Simulation summary

formula & symmetry & system & theory & remark & result & measured \\
\hline
NaLi$_2$Rh$_3$Se$_6$ & R-3, no. 148 & - & MACE-MPA-0+D3(BJ) (machine-learned potential) & without LO-TO splitting & top zone-centre optical mode 263 cm-1 & - \\
NiCuAl$_2$ & P4/mmm, no. 123 & - & DFT-r2SCAN & - & electronic DOS in a window of about ±0.2 eV centered on the Fermi energy 0.209 states/eV per atom; Fermi velocity averaged over the Fermi surface 9.396 10⁵ m/s & - \\
Rb$_3$OsO$_4$ & I4/mmm, no. 139 & - & MACE-MPA-0 (machine-learned potential) & - & heat of formation -1.48 eV atom⁻¹ & - \\
TaCoSi & F-43m, no. 216 & - & DFT-PBEsol & - & bulk elastic modulus 221 GPa & - \\
ordered MnClBr$_{0.5}$I$_{0.5}$ & R3m, no. 160 & - & r2SCAN+rVV10 & - & average volume per atom 26.2 Å³/atom & - \\
Nb$_2$Cr$_2$CN$_2$ & Imm2, no. 44 & - & WC & - & electronic DOS in a window of about ±0.2 eV centered on the Fermi energy 0.549 states/eV per atom; near-E$_F$ spin polarization 20.19 %; largest atomic spin magnetic moment 2.264 μ_B & - \\
MoNi$_3$Cu$_4$ & P-4m2, no. 115 & on the lattice of CoNi3Cu4 & DFT-r2SCAN & - & electronic DOS in a window of about ±0.2 eV centered on the Fermi energy 1.078 states/eV per atom & - \\
LaFe2Ga & P63/mmc & - & DFT-HSE06 & - & net magnetic moment μ 1.25 Bohr magnetons per atom & - \\
MnPtCoAl & F-43m & - & SevenNet-0 (machine-learned potential) & - & average volume per atom 13.5 Å³/atom & - \\
CeFeGe$_2$ & Cmcm, no. 63 & - & DFT-r2SCAN & - & average volume per atom 18.2 Å³/atom & - \\
Hg$_2$ZnS$_3$ & P-3m1, no. 164 & - & DFT-HSE06 & - & calculated VBM–CBM gap 0.00 eV & - \\
FeCu$_4$S$_5$ & I-4, no. 82 & - & DFT-r2SCAN & doubtful & ⟨d$_{NN}$⟩ (Fe site, 4-fold coordination) 2.224 Å & - \\
cubic perovskite KNbO$_3$ & - & at 8 GPa & DFT-HSE06 & - & calculated VBM–CBM gap 2.96 eV & - \\
C$_3$H$_5$N$_9$ & P-1, no. 2 & at 3 GPa & DFT (LDA) & - & calculated VBM–CBM gap 2.96 eV & - \\
KMoBr$_6$ & R-3m, no. 166 & - & DFT-r2SCAN & doubtful: the gap is so narrow that the bands may be crossed or inverted & calculated VBM–CBM gap 0.14 eV & - \\
V$_3$PdCu & I4mm, no. 107 & - & DFT-r2SCAN & - & electronic DOS in a window of about ±0.2 eV centered on the Fermi energy 0.823 states/eV per atom & - \\
UIr & P2$_1$/c, no. 14 & +1.5% uniaxial strain along [010] & DFT-PBEsol & - & average volume per atom 19.6 Å³/atom & unstrained UIr (P21): volume 20.57 Å³/atom (diffraction) \\
V$_2$Co & I4/mcm, no. 140 & - & DFT-HSE06 & without LO-TO splitting & top zone-centre optical mode 358 cm-1 & - \\
Sc2W2BC2 & P1 & -0.8% biaxial strain in the (001) plane & SevenNet-l3i5 (machine-learned potential) & - & strain-induced change in total energy 1.803 meV/atom; average of the two in-plane principal stresses (tension taken as positive) -2.700 GPa & - \\
Pt$_3$AuSn$_8$ & R-3, no. 148 & - & BEEF-vdW & doubtful: it includes the strain energy of another functional's geometry & heat of formation -0.25 eV atom⁻¹ & - \\
V$_2$MoO$_6$ & P-31m, no. 162 & +3.6% biaxial strain in the (0001) plane, other dimensions held & DFT-HSE06 & - & largest atomic spin magnetic moment 1.706 μ_B & - \\
cubic CsPbCl$_3$ & Pm-3m, no. 221 & +1% biaxial strain in the (001) plane & GW (G₀W₀@LDA) & - & calculated minimum direct energy gap 3.451 eV & - \\
N2O & Pnma & at 2 GPa & r2SCAN+D3(BJ) & - & average volume per atom 12.6 Å³/atom & - \\
TaV3Cu2 & P1 & - & DFT-r2SCAN & - & average volume per atom 13.6 Å³/atom & - \\
YCrNi$_4$ & F-43m, no. 216 & - & PET-OMat-S (machine-learned potential) & - & arithmetic mean of the Voigt and Reuss shear moduli 56.80 GPa; Hill Young's modulus E$_H$ 149.8 GPa; elastic stiffness constant C$_{11}$ 203.6 GPa; elastic stiffness constant C$_{12}$ 105.0 GPa; elastic stiffness constant C$_{44}$ 62.45 GPa; Poisson's ratio (Hill) 0.319 & - \\
ordered W$_{0.5}$Mo$_{0.5}$S$_{1.5}$Se$_{0.5}$ & - & two-dimensional (2D) nanosheet, +2% uniaxial strain in its plane, at right angles to a shortest lattice vector & revTPSS & doubtful & direction-averaged hole mass m$_h$ (harmonic mean) 2.792 m_e & - \\
Ir$_3$Al$_3$Si & R-3m, no. 166 & - & PET-OMat-S (machine-learned potential) & - & bulk elastic modulus 187 GPa & - \\
1T''-VTe$_2$ & C2/m, no. 12 & - & rev-vdW-DF2 & - & electronic DOS in a window of about ±0.2 eV centered on the Fermi energy 0.574 states/eV per atom & - \\
Ag2NiSn & P4/nmm & - & vdW-DF-C09 & - & average volume per atom 16.5 Å³/atom & - \\
PdO2F5 & P1 & at 1 GPa & PBEsol+DMFT & - & highest long-lived on-site d-electron moment in the paramagnetic (PM) phase 0.038 μ_B; largest instantaneous d-electron local moment 1.020 μ_B; quasiparticle mass renormalization 1.004 & - \\
MnNi$_7$ & R-3m, no. 166 & - & DFT-PBEsol & - & longitudinal wave speed c$_L$ in a polycrystal 6.174 km/s; polycrystalline transverse sound velocity 3.311 km/s; Debye temperature from elastic constants 501.4 K & - \\
Cu$_6$S$_5$Se & C222, no. 21 & - & DFT-PBEsol & - & heat of formation -0.21 eV atom⁻¹ & - \\